First-principles data

HfS2 (space group Fd-3m), -2% biaxial strain in the (111) plane by PBE0@PBE -> theoretical band gap 2.04 eV; vs lab value: HfS2 (P-3m1): band gap = 1.96 eV (n-type)
zinc-blende AlP (space group F-43m), +1.6% uniaxial strain along [110], other dimensions held by B3LYP -> theoretical smallest direct gap 4.458 eV; vs lab value: unstrained AlP (F-43m): smallest direct gap = 3.6 eV (298 K, at zone centre)
ordered Ga0.75Al0.25Sb (space group Pmm2), +1.5% uniaxial strain along [010], other dimensions held by mBJ -> mean electron effective mass 0.15 m_e
zinc-blende HgS by PBEsol -> formation energy -0.18 eV/atom; vs lab value: formation enthalpy = -54 kJ/mol, or -0.28 eV/atom (β, cubic)
KLaZr2O6 (space group I-42m), +1.2% biaxial strain in the (001) plane by PBEsol -> hole mass (harmonic mean over directions) 1.306 m_e, energy relative to the unstrained cell 3.282 meV/atom, mean in-plane stress, positive in tension 3.348 GPa
GaSb2PAs2 (space group I-4m2), on the lattice of GaAl2PAs2 by PBE -> mean distance to the nearest neighbour 2.387 Å, mean distance from the Sb site to its 4 nearest neighbours 2.527 Å
Ag2ZnSnS4 (space group I-4) by PBE0@PBE -> theoretical band gap 2.32 eV
SrMn2As2 (space group P-3m1), +1% biaxial strain in the (0001) plane by r2SCAN (remark: not the ground state) -> density of states within about 0.2 eV of the Fermi level 0.914 states/eV per atom, spin polarisation near the Fermi level -44.11 %, largest spin moment on one atom 3.310 μB; vs lab value: unstrained SrMn2As2 (trigonal CaAl2Si2-type, P-3m1): ordered moment = 3.6 μB (for Mn, neutron diffraction)